CuSbTeSe [P2<sub>1</sub>/m, no. 11] by DFT-HSE06 -> net spin moment 0.00 Bohr magnetons per atom
Tl<sub>2</sub>AgInSb<sub>2</sub>Te<sub>2</sub>Se<sub>4</sub> [C2/m, no. 12] by DFT-r2SCAN -> net spin moment 0.00 Bohr magnetons per atom
hexagonal MnCoSi by DFT-r2SCAN -> net spin moment 0.00 Bohr magnetons per atom
CsRbHfWB2O9 [C2] by DFT-r2SCAN -> net spin moment 0.00 Bohr magnetons per atom
KGa<sub>5</sub>N<sub>5</sub>H [P3m1, no. 156] by DFT-HSE06 -> net spin moment 0.00 Bohr magnetons per atom
La<sub>4</sub>BiO<sub>4</sub>I [C2/m, no. 12] by DFT-r2SCAN -> net spin moment 0.00 Bohr magnetons per atom
BaGe2P2 [P42mc] by r2SCAN+rVV10 -> net spin moment 0.00 Bohr magnetons per atom
LaPd<sub>4</sub>Ag [Cmmm, no. 65] by DFT-r2SCAN -> net spin moment 0.00 Bohr magnetons per atom
PtBe4Al [P-6m2] by DFT-r2SCAN -> net spin moment 0.00 Bohr magnetons per atom
Pd12O6BrCl11 [C2] by DFT-r2SCAN -> net spin moment 0.00 Bohr magnetons per atom
LuSc<sub>2</sub>Pt<sub>3</sub> [Cmmm, no. 65] by DFT-r2SCAN -> net spin moment 0.00 Bohr magnetons per atom
zirconium monosilicide (ZrSi) [Fm-3m, no. 225] by DFT-r2SCAN -> net spin moment 0.00 Bohr magnetons per atom
Ni<sub>3</sub>CdZn<sub>2</sub>Al<sub>12</sub> [P4/mmm, no. 123] by DFT-PBEsol -> net spin moment 0.00 Bohr magnetons per atom
NaLiV<sub>2</sub>Mo<sub>2</sub>O<sub>12</sub> [R3, no. 146] by r2SCAN+rVV10 -> net spin moment 0.00 Bohr magnetons per atom
LiNbO3-type nickel titanium oxide by DFT-r2SCAN -> net spin moment 0.00 Bohr magnetons per atom; vs observed: NiTiO3 (R-3): saturation moment per atom 0.446 μB (in a saturating field, 1.5 K, pulsed-field magnetisation)
Lu<sub>2</sub>Sc<sub>3</sub>O<sub>7</sub> [C2/m, no. 12] by DFT-r2SCAN -> net spin moment 0.00 Bohr magnetons per atom